First-principles data

α-aluminum(III) oxide; r²SCAN (remark: of the electrons alone, at long wavelengths); refractive index 1.75; birefringence 0.00877 [measured: refractive index = 1.762 (sapphire, mean index), size of the birefringence = 0.008 (sapphire, single crystal, at 1053 nm)]
hexagonal perovskite Ba$_5$Ta$_4$O$_{15}$; revPBE (remark: of the electrons alone, at long wavelengths); refractive index 2.15; birefringence 0.123
inverse spinel CuFe2O4 [Imma], on the r2SCAN+D4 structure; HSE06 (remark: on the structure from r²SCAN+D4, of the electrons alone, at long wavelengths); refractive index 2.34; birefringence 0.155
cubic potassium trifluorocobaltate(II), on the r2SCAN+U structure; r²SCAN+U with independent particles and G0W0's gap, at long wavelengths; refractive index 1.48; birefringence 0.00210 [measured: refractive index = 1.475 (at 589 nm)]
BaY2CuO5 [Pnma], on the HSE06+D3 structure; HSE06 (remark: of the electrons alone, at long wavelengths); refractive index 2.05; birefringence 0.0555
ZnMoO4 [P-1]; HSEsol (remark: of the electrons alone, at long wavelengths); refractive index 1.83; birefringence 0.0521
Ba3V4O13 [C2/c]; revPBE (remark: it relaxed far from the starting structure; of the electrons alone, at long wavelengths); refractive index 1.82; birefringence 0.0416
CsCl-type caesium iodide [Pm-3m], on the r2SCAN+rVV10 structure; r²SCAN+rVV10 with independent particles and G0W0's gap, at long wavelengths; refractive index 1.75; birefringence 0.000 [measured: refractive index = 1.788 (Tl-activated)]
rhombohedral neodymium aluminum oxide (NdAlO$_3$) [R-3c]; r²SCANh (remark: of the electrons alone, at long wavelengths); refractive index 2.02; birefringence 0.0270
wurtzite cadmium(II) selenide; revPBE+D3 (remark: of the electrons alone, at long wavelengths); refractive index 2.67; birefringence 0.0172 [measured: refractive index = 2.56 (low-intensity index), size of the birefringence = 0.019 (single crystal, positive (ne > no))]
YGG garnet; RPBE (remark: of the electrons alone, at long wavelengths); refractive index 2.04; birefringence 0.000 [measured: refractive index = 1.93 (single crystal, at 633 nm)]
B1 common salt, on the r2SCAN structure; r²SCAN with independent particles and r²SCAN's gap, at 589 nm; refractive index 1.63; birefringence 0.000 [measured: refractive index = 1.52 (IR window material)]
orthorhombic caesium lead bromide; r²SCANh (remark: of the electrons alone, at long wavelengths); refractive index 1.97; birefringence 0.0338
cubic strontium dichloride, on the r2SCAN+rVV10 structure; r²SCAN+rVV10 with independent particles and r²SCAN+rVV10's gap, at long wavelengths; refractive index 1.74; birefringence 0.000 [measured: refractive index = 1.6]
zinc-blende BP [F-43m]; r²SCANh (remark: of the electrons alone, at long wavelengths); refractive index 2.90; birefringence 0.000 [measured: refractive index = 3 (at 632.8 nm, 298 K, Brewster angle)]
spinel CdCr2O4 [Fd-3m]; PBE (remark: of the electrons alone, at long wavelengths); refractive index 2.48; birefringence 0.000
beryllonite (NaBePO4) [P21/c]; PBE0 (remark: of the electrons alone, at long wavelengths); refractive index 1.54; birefringence 0.00942 [measured: refractive index = 1.558 (beryllonite, at 589 nm, single listed index), size of the birefringence = 0.009 (beryllonite, single crystal, at 589 nm)]
t-zirconium(IV) oxide; r²SCAN+D3 (remark: of the electrons alone, at long wavelengths); refractive index 2.26; birefringence 0.124 [measured: ZrO2 (phase not stated): size of the birefringence = 0.07; ZrO2 (tetragonal, P42/nmc): refractive index = 2.05 (film, visible region, approximate)]
α-CsCl [Pm-3m]; PBE+D3 (remark: of the electrons alone, at long wavelengths); refractive index 1.68; birefringence 0.000 [measured: refractive index = 1.6418 (at 589 nm)]
CoNb2O6 [Pbcn]; PBE (remark: of the electrons alone, at long wavelengths); refractive index 2.78; birefringence 0.303
monoclinic GaTe [C2/m]; r²SCAN (remark: of the electrons alone, at long wavelengths); refractive index 2.80; birefringence 0.530
CsCl-type caesium bromide [Pm-3m]; PBE0 (remark: of the electrons alone, at long wavelengths); refractive index 1.67; birefringence 0.000 [measured: refractive index = 1.667 (at 5000 nm)]
dysprosium ferrite orthoferrite; HSE06+D3 (remark: of the electrons alone, at long wavelengths); refractive index 2.23; birefringence 0.0506 [measured: size of the birefringence = 0.034 (orthorhombic perovskite, at 633 nm)]
alpha-Bi$_2$O$_2$(SeO$_3$) [Aem2]; HSE06 (remark: of the electrons alone, at long wavelengths); refractive index 2.06; birefringence 0.131
orthorhombic erbium ferrite (ErFeO$_3$) [Pnma], on the r2SCAN+D4 structure; HSE06 (remark: on the structure from r²SCAN+D4, of the electrons alone, at long wavelengths); refractive index 2.23; birefringence 0.0575
rutile titanium(IV) oxide [P4$_2$/mnm], on the r2SCAN structure; r²SCAN with independent particles and HSE06's gap, at 589 nm; refractive index 2.57; birefringence 0.202 [measured: refractive index = 2.75 (rutile, visible light), size of the birefringence = 0.287 (rutile, mean value)]
rutile zinc(II) fluoride [P4$_2$/mnm]; PBE0 (remark: of the electrons alone, at long wavelengths); refractive index 1.51; birefringence 0.0318 [measured: refractive index = 1.497 (rutile, single crystal)]
RbCoF3 [Pm-3m], on the r2SCAN+U structure; r²SCAN+U with independent particles and HSE06's gap, at long wavelengths; refractive index 1.54; birefringence 0.00117 [measured: refractive index = 1.511 (at 589 nm)]
rocksalt rubidium bromide [Fm-3m]; HSE06+D3 (remark: of the electrons alone, at long wavelengths); refractive index 1.57; birefringence 0.000 [measured: refractive index = 1.553 (powder, at 589 nm, grain immersion in white light)]
orthorhombic strontium pyroniobate (Sr$_2$Nb$_2$O$_7$) [Cmc2$_1$]; HSEsol (remark: of the electrons alone, at long wavelengths); refractive index 2.04; birefringence 0.0973 [measured: refractive index = 2.06 (at 589 nm, least principal value)]
orthorhombic GeS [Pnma]; r²SCAN (remark: of the electrons alone, at long wavelengths); refractive index 3.06; birefringence 0.127 [measured: refractive index = 3.267 (at 589 nm)]
rocksalt lithium iodide; BLYP (remark: of the electrons alone, at long wavelengths); refractive index 1.95; birefringence 0.000 [measured: refractive index = 1.955 (at 589 nm, 298 K)]